Simulation summary

When BaCO3 (Pnma) is measured, the volume is 15.19 Å³/atom (diffraction). According to SevenNet-l3i5 (machine-learned potential), BaCO3 [C2/m] has a cell volume per atom of 16 Å^3/atom.
According to PET-OMat-S (machine-learned potential), PdNiGe [P63/mmc] has an elastic tensor component C11 of -24.71 GPa, an elastic tensor component C12 of 426.9 GPa, an elastic tensor component C13 of 93.67 GPa, an elastic tensor component C33 of 228.7 GPa and an elastic tensor component C44 of 14.72 GPa.
According to rev-vdW-DF2, ordered Hf0.5Ti0.5O2 [C2/m] ((001) plane strained biaxially by +0.8%) (remark: doubtful) has a directionally averaged hole effective mass (harmonic mean) of 1.918 m₀.
At the HSE06@PBE level, AlB5N3As3 [C2] shows a calculated energy gap of 1.6 eV.
According to MS2, Re2SSe3 [P3m1] (remark: doubtful: it includes the strain energy of another functional's geometry) has a ΔE_f of -0.1 eV per atom.
At the LDA level, NbPtSe4 [P2/m] (at 2 gigapascals) shows a calculated energy gap of 0.0 eV.
When Rh (Fm-3m) is measured, the shear modulus is 150 GPa (fcc, 293 K), the Young's modulus is 386.4 GPa (fcc, annealed), the C11 is 413 GPa (single crystal) and the C12 is 194 GPa (single crystal). At the PBEsol level, Rh shows a density of states within about 0.2 eV of the Fermi energy of 1.284 states/eV per atom, an avg. Fermi velocity v_F of 6.199 10⁵ m/s, a G_H of 177.2 GPa, a VRH-averaged elastic modulus E of 443.3 GPa, an elastic tensor component C11 of 474.0 GPa and an elastic tensor component C12 of 208.1 GPa.
At the SevenNet-l3i5 (machine-learned potential) level, Ag3Cu3Sn2 [Pmm2] shows a G_H of 16.13 GPa and a VRH-averaged elastic modulus E of 45.67 GPa.
At the rSCAN level, Ru3Co [Pmm2] shows a calculated energy gap of 0.0 eV.
At the rigid-ion Morse (force field) level, Sr2ZrSnO6 [P4/mmm] shows a cell volume per atom of 14 Å^3/atom.
At the RPBE level, MgCdPCl [Pmm2] shows a cell volume per atom of 29 Å^3/atom.
At the PBE level, YScTa2O8 [C2] (+6.75% shear strain between [100] and [010]) (remark: doubtful) shows a directionally averaged hole effective mass (harmonic mean) of 2.304 m₀.
According to LAK, NbCrN2 [P-6m2] (with the lattice vectors of NbVN2) has a density of states within about 0.2 eV of the Fermi energy of 0.530 states/eV per atom, an avg. Fermi velocity v_F of 1.820 10⁵ m/s, a spin polarisation near the Fermi level of 85.84 % and a largest on-site spin moment of 1.120 μB.
According to MACE-MPA-0 (machine-learned potential), Li2TaNbSe6 [R3] has a cell volume per atom of 23 Å^3/atom.
In experiments on Os (P63/mmc), the volume is 13.99 Å³/atom (diffraction). At the PET-MAD-S 1.6 (machine-learned potential) level, hexagonal close-packed Os shows a cell volume per atom of 14 Å^3/atom.
According to SevenNet-l3i5 (machine-learned potential), LaNdO3 [P3m1] has a bulk modulus K of 117 GPa.
At the PBE+U level, Rb2AgMn3F12 [R-3m] shows a cell volume per atom of 17 Å^3/atom.
According to r²SCAN, NiPS3 [C2/m] (remark: doubtful) has an electron effective mass of 1.78 m₀.
According to PBE+U, CuCrVO4 [Imma] has a ΔE_f of -1.9 eV per atom.
Measurements on Cu2FeSnS4 (P-42m) find a volume of 19.84 Å³/atom (diffraction). At the PBE level, Cu2FeSnS4 [Fmm2] shows a cell volume per atom of 20 Å^3/atom.
Measurements on HgIn (R-3m) find a volume of 24.12 Å³/atom (diffraction). At the MS2 level, HgIn [R-3m] shows a cell volume per atom of 24 Å^3/atom.
At the r²SCAN level, Pb3Se2Te [C2/c] shows a unit-cell parameter a of 7.702 Å, a lattice parameter b of 13.40 Å, a c of 7.716 Å, a ρ of 8.029 g cm⁻³, a mean nearest-neighbor separation of 3.095 Å and a conventional unit-cell parameter β of 109.5 °.
At the PBE0@PBE level, PbZnSSe [P3m1] (+1.5% strain along the [1-100] axis, no transverse cell relaxation) (remark: doubtful: the step to a band edge, which was taken from another method's bands, may not hold here) shows a calculated energy gap of 0.8 eV.
According to PBE, La3Ti2N3O4 [I-4m2] ((001) plane strained biaxially by -1.5%) has an electron effective mass of 0.44 m₀.
At the LDA+U level, BaPbZr2O6 [P4/mmm] shows a calculated energy gap of 3.3 eV.
According to MACE-MPA-0 (machine-learned potential), NbRuN2 [P-6] has a ΔE_f of -0.4 eV per atom.
According to PBEsol, Zn2In2O5 [P63/mmc] has a cell volume per atom of 13 Å^3/atom.
At the PBE level, Co2Pd11Al5 [C2/m] shows a net spin moment of 0.2 μB/atom.
According to PBE, B6Sb [R-3m] has a cell volume per atom of 10 Å^3/atom.
At the PBEsol level, Lu2CoAl8 [P4/mmm] (+2.25% shear strain between [100] and [001]) shows a density of states within about 0.4 eV of the Fermi energy of 0.319 states/eV per atom, a ΔE vs. the undeformed cell of 1.939 meV atom⁻¹ and a shear stress of 1.619 GPa.
At the r²SCAN level, PdPt3SiGe3 [Pm] ((001) plane strained biaxially by -0.5%) shows a d_max from Ge to its first coordination shell of 2.998 Å and a lattice strain perpendicular to the (001) planes of 0.554 %.
According to SevenNet-0 (machine-learned potential), GeHf3C3Sn [P3m1] (at 6 gigapascals) has a cell volume per atom of 17 Å^3/atom.